With r2SCAN meta-GGA, we obtain for CaY2Ge (space group R-3m) (no spin) a theoretical band gap of 0.0 eV.

With DD-RSH-CAM with spin-orbit coupling, we obtain for rhombohedral SrCdO2 (space group R-3m) a theoretical band gap of 4.2 eV.

Calculations on monoclinic K4NaNb3O10 (space group Cm) with HSE06 hybrid DFT yield a theoretical band gap of 4.7 eV.

With HSE06 hybrid DFT, we obtain for tetragonal AgTmS2 (space group I41md) (remark: 4f levels left out) a theoretical band gap of 1.9 eV.

With r2SCAN meta-GGA, we obtain for cubic CaPb (space group Pm-3m) a theoretical band gap of 0.0 eV.

With HSE06 hybrid DFT, we obtain for ScGaBr6 (space group P312) a theoretical band gap of 3.3 eV.

With r2SCAN meta-GGA, we obtain for trigonal Y3Sc6Tl2PbC3 (space group P-3m1) a theoretical band gap of 0.0 eV.

With HSE06 hybrid DFT, we obtain for cubic AcCrO3 (space group Pm-3m) a theoretical band gap of 4.3 eV.

With r2SCAN meta-GGA, we obtain for Fe3GaN (space group R-3m) a theoretical band gap of 0.0 eV.

Calculations on trigonal Mg5CuHg3 (space group P-31m) with r2SCAN meta-GGA yield a theoretical band gap of 0.0 eV.

With HSE06 hybrid DFT, we obtain for orthorhombic AlVO4 (space group Cmcm) a theoretical band gap of 4.8 eV.

Calculations on rhombohedral TlIn(BO3)2 (space group R-3) with HSE06 hybrid DFT yield a theoretical band gap of 3.2 eV.

Calculations on tetragonal Cs2PbClF3 (space group I4mm) with DFT (PBEsol) yield a theoretical band gap of 3.6 eV.

Calculations on hexagonal KMg(CO3)F (space group P-6) with HSE06 hybrid DFT yield a theoretical band gap of 7.0 eV.

Calculations on trigonal Rb2NaY(BO3)2 (space group P-3m1) with HSE06 hybrid DFT yield a theoretical band gap of 5.4 eV.

Calculations on 1T-ZrS2 with GW (G0W0 from r²SCAN) yield a theoretical band gap of 1.9 eV. Experiment gives it a band gap of 1.78 eV (single crystal, optical absorption).

With HSE06 hybrid DFT, we obtain for rhombohedral TlSbTe2 (space group R-3m) a theoretical band gap of 0.3 eV.

With r2SCAN meta-GGA, we obtain for rhombohedral BaCaTi2O6 (space group R3) a theoretical band gap of 3.1 eV.

Calculations on orthorhombic VNiPt (space group Imm2) with r2SCAN meta-GGA yield a theoretical band gap of 0.0 eV.

Calculations on rhombohedral Li3BiSe3 (space group R3c) with HSE06 hybrid DFT yield a theoretical band gap of 2.9 eV.

Calculations on LaNi2Al4Si (space group Immm) with DFT (PBEsol) yield a theoretical band gap of 0.0 eV.

Calculations on triclinic KAsSe2 (space group P-1) with an optimally tuned hybrid with spin-orbit coupling yield a theoretical band gap of 2.4 eV.

With HSE06 hybrid DFT, we obtain for rhombohedral VReO6 (space group R3) a theoretical band gap of 3.3 eV.

Calculations on orthorhombic CoBeB3 (space group Pmn21) with r2SCAN meta-GGA yield a theoretical band gap of 0.0 eV.

Calculations on monoclinic Na2WO4 (space group C2/c) with HSE06 hybrid DFT yield a theoretical band gap of 5.5 eV.

Calculations on LaTaF8 (space group P-42m) with DD-r²SCANH with spin-orbit coupling yield a theoretical band gap of 9.6 eV.

With HSE06 hybrid DFT, we obtain for Li2Be(CN2)2 (space group I-42d) a theoretical band gap of 5.5 eV.

Calculations on triclinic Ca2ZrSi3O10 (space group P-1) with r2SCAN meta-GGA yield a theoretical band gap of 5.2 eV.

With r²SCANh, we obtain for tetragonal Ba2OTe (space group I-42d) a theoretical band gap of 3.3 eV. In the lab, Ba2OTe (P4/nmm) shows an optical gap of 2.93 eV (for light polarised perpendicular to c, at an unstated temperature, by optical absorption, on a thin flake of a single crystal).

With DD-r²SCANH with spin-orbit coupling, we obtain for orthorhombic Be2Al2Te5 (space group Imm2) a theoretical band gap of 1.8 eV.

Calculations on AgGaSiSe4 (space group I-4) with HSE06 hybrid DFT yield a theoretical band gap of 2.6 eV. In the lab, AgGaSiSe4 (orthorhombic) shows a band gap of 2.63 eV.

Calculations on orthorhombic Cs2TeSe2 (space group Imm2) (start: r²SCAN) with GW (G0W0 from r²SCAN) yield a theoretical band gap of 1.9 eV.